Simulation summary

Calculations on CaCu5-type SrPt₅ with LDA (remark: without LO-TO splitting) yield a highest Γ-point phonon frequency of 223 cm-1. Calculations on trigonal Ti₄S₅Te₃ (P3m1) with LDA yield a near-Fermi-level density of states (DOS, window half-width ≈ 0.4 eV) of 0.532 states/eV per atom. With HSE06, we obtain for YInO3 (Pnma) (+1.5% biaxial strain in the (001) plane) (remark: without LO-TO splitting) a highest Γ-point phonon frequency of 629 cm-1. Measurements on unstrained YInO3 (P63cm) find a highest zone-centre phonon of 611 cm⁻¹ (powder, 295 K, Raman). With mTASK, we obtain for rhombohedral Cs₂Rb₂BeAsP (R3m) (+0.75% biaxial strain in the (0001) plane) a calculated minimum direct energy gap of 3.853 eV. Calculations on tetragonal LiSr₂AgO₄ (P4/mmm) (+3% uniaxial strain along [001]) with PBEsol yield a calculated minimum direct energy gap of 0.810 eV. With rVV10, we obtain for trigonal Sn₃Se₄Te₂ (P-3m1) (-1.6% uniaxial strain along [11-20]) a wavenumber of the lowest-lying optical phonon at the Brillouin zone centre (negative if imaginary) of 18.51 cm-1. Calculations on tetragonal Ta₄WV (P4/mmm) with r²SCAN yield a ρph(300 K) in the ab plane of 16.36 μΩ-cm, a 300 K lattice-scattering resistivity along c of 33.42 μΩ-cm, an e-ph coupling constant of 0.810 and a 300 K electron mean free path of 3.625 nm. Calculations on rhombohedral Y₆NbO₁₂ (R-3) with r²SCAN yield a wavenumber of the lowest-lying optical phonon at the Brillouin zone centre (negative if imaginary) of 121.5 cm-1.